First-principles data

PtAl4 (Ccce) / DFT-PBEsol / volume: 17.5 Å³/atom
Ti<sub>2</sub>TaNi<sub>3</sub>Ge<sub>3</sub> (#38) / PET-OMat-S (machine-learned potential) (remark: without LO-TO splitting) / top optical phonon: 299 cm-1
OsCoSi<sub>4</sub> (#64) / DFT-PBE / largest spin moment on one atom: 0.000 μB
V2N (P-3m1) / DFT-PBE / volume: 10.7 Å³/atom
rock-salt TiN (Fm-3m) / GFN1-xTB (tight binding) / volume: 9.2 Å³/atom; vs expt.: volume = 9.51 Å³/atom (diffraction)
C15 YIr2 (Fd-3m), +1% biaxial strain in the (001) plane, other dimensions held / DFT-PBEsol / mean distance to the nearest neighbour: 2.812 Å / shortest distance from Ir to its first shell of neighbours: 2.662 Å / longest distance from Ir to its first shell of neighbours: 2.676 Å
α-SnO (P4/nmm), +3% biaxial strain in the (001) plane / PBE+D3(BJ) (remark: without LO-TO splitting) / top optical phonon: 399 cm-1
ZrTiSiGe (#6), +1.5% biaxial strain in the (001) plane / PET-OMAD-S (machine-learned potential) / volume: 16.8 Å³/atom
beta-Si<sub>3</sub>N<sub>4</sub> (#176), +2.4% uniaxial strain along [1-100] / DFT-PBEsol / hole mass (harmonic mean over directions): 1.049 m_e / energy relative to the unstrained cell: 5.857 meV/atom / uniaxial stress, positive in tension: 7.690 GPa
TiWAl<sub>2</sub> (#123) / DFT-PBE (remark: doubtful) / density of states within about 0.2 eV of the Fermi level: 0.742 states/eV per atom / mean Fermi velocity: 3.097 10⁵ m/s
HfTi<sub>5</sub>N<sub>6</sub> (#162), on the lattice of HfMo5N6 / DFT-PBE / mean distance to the nearest neighbour: 2.180 Å / mean distance from the Ti site to its 6 nearest neighbours: 2.190 Å
ScAl<sub>2</sub>N<sub>3</sub> (#186), +1.12% shear strain between [1-100] and [11-20] / DFT-r2SCAN / static permittivity: 10.1
PbBrI (R3m), -1.2% biaxial strain in the (0001) plane / rev-vdW-DF2 / strain normal to the (0001) plane: 1.323 %
Ba<sub>3</sub>Ti<sub>2</sub>ZrO<sub>9</sub> (#65) / DFT-r2SCAN / density: 6.105 g/cm³ / mean distance to the nearest neighbour: 2.159 Å / lattice constant a: 5.741 Å / lattice constant b: 17.22 Å / lattice constant c: 4.089 Å / mean distance from the Zr site to its 6 nearest neighbours: 2.089 Å
MgZnO<sub>2</sub> (#156) / RPBE / energy of formation: -1.98 eV/atom
layered perovskite K<sub>2</sub>NiF<sub>4</sub>, +2.4% biaxial strain in the (001) plane / PET-OMat-S (machine-learned potential) / volume: 16.2 Å³/atom; vs expt.: unstrained K2NiF4 (I4/mmm): volume = 15.06 Å³/atom (diffraction)
W<sub>3</sub>Mo<sub>2</sub>Si<sub>10</sub> (#12), +0.5% uniaxial strain along [001] / vdW-DF-C09 / density of states within about 0.4 eV of the Fermi level: 0.118 states/eV per atom
Ni<sub>2</sub>RuCuAl<sub>2</sub> (#115), at 5 GPa / TPSS / density of states within about 0.2 eV of the Fermi level: 0.789 states/eV per atom
trigonal Pb3SSeTe (P3m1) / MACE-MPA-0 (machine-learned potential) / lowest optical phonon at the zone centre (negative if imaginary): 30.06 cm⁻¹
PbSrSn<sub>2</sub>O<sub>6</sub> (#187) / SevenNet-l3i5 (machine-learned potential) (remark: without LO-TO splitting) / top optical phonon: 581 cm-1
ScGaO<sub>3</sub> (#155), at 16 GPa / GLLB-SC / mean electron mass: 0.48 m_e
SnSi3 (P3m1) / PET-OMat-S (machine-learned potential) / volume: 23.9 Å³/atom
VMo<sub>3</sub>P<sub>4</sub> (#25) / DFT (LDA) (remark: doubtful: it includes the strain energy of another functional's geometry) / energy of formation: -0.81 eV/atom
TiTaAl6 (Cmmm), +1.5% biaxial strain in the (010) plane / DFT-PBE / volume: 16.4 Å³/atom